Computed values

compound & space group & case & observed & theory & remark & result \\
\hline
Sn₂Pb₂SSe₃ & P3m1 & under 4.5 GPa pressure & - & PBE0 & - & calculated band gap 1.55 eV \\
SrBi₂PbO₆ & R3 & - & - & BEEF-vdW & - & hole mass (harmonic mean over directions) 6.415 m_e; median energy of the optical transitions 5.357 eV \\
Mg4SSe2Te & C222 & P-4m2 order & - & SevenNet-l3i5 (machine-learned potential) & - & volume 27.6 Å³ per atom \\
AuBiTe & C2/c & - & - & r2SCAN meta-GGA & - & volume 29.5 Å³ per atom \\
ordered Ta₀.₅Nb₀.₅As & Imm2 & (001) in-plane biaxial strain of -1.2% & - & r2SCAN meta-GGA & - & lattice constant a 3.400 Å; lattice constant b 3.416 Å; lattice constant c 11.90 Å; density 10.18 g/cm³; mean distance to the nearest neighbour 2.608 Å; shortest distance from As to its first shell of neighbours 2.607 Å \\
La₂CrAlO₆ & P4/mmm & - & - & CHGNet 0.3.0 (machine-learned potential) & not the ground state & shear modulus (Hill average) 81.80 GPa; Young's modulus (Hill average) 211.7 GPa; elastic constant C11 287.2 GPa; elastic constant C12 117.2 GPa; elastic constant C13 112.9 GPa; elastic constant C33 280.8 GPa \\
ilmenite-type ZnSnO₃ & R3̄ & uniaxial [0001] strain of -3% & unstrained ZnSnO3 (R-3): optical gap = 3.7 eV (at an unstated temperature, by optical absorption) & DFT (PBEsol) & - & calculated smallest direct gap 1.532 eV \\
Mg₄IrPtAl₂ & P6̄m2 & - & - & r2SCAN meta-GGA & - & formation energy -0.68 eV per atom \\